Calculated properties

ZrSi2N4 (R3m)
functional: GGA-PBE
remark: doubtful: it includes the strain energy of another functional's geometry
formation energy from the elements: -0.87 eV atom⁻¹

MgCu2 intermetallic (I4/mmm)
functional: GGA-PBE
formation energy from the elements: -0.06 eV atom⁻¹
measured: MgCu2 (Fd-3m): formation enthalpy = -35 kJ/mol (by solution calorimetry in liquid aluminium)

ScInCrO5 (Cmc21)
functional: PBE+U
formation energy from the elements: -2.55 eV atom⁻¹

RuPt3Ni4Si8 (Pm)
functional: GGA-PBEsol
formation energy from the elements: -0.65 eV atom⁻¹